Benchmark for PbBeF4 (Pnma)

### Volume
| source | value | notes |
|---|---|---|
| r2SCAN+rVV10 | 12.38 Å³/atom | calculated |
| r²SCAN | 12.68 Å³/atom | calculated |
| rev-vdW-DF2 | 14.48 Å³/atom | calculated |
| expt. | 12.91 Å³/atom | diffraction |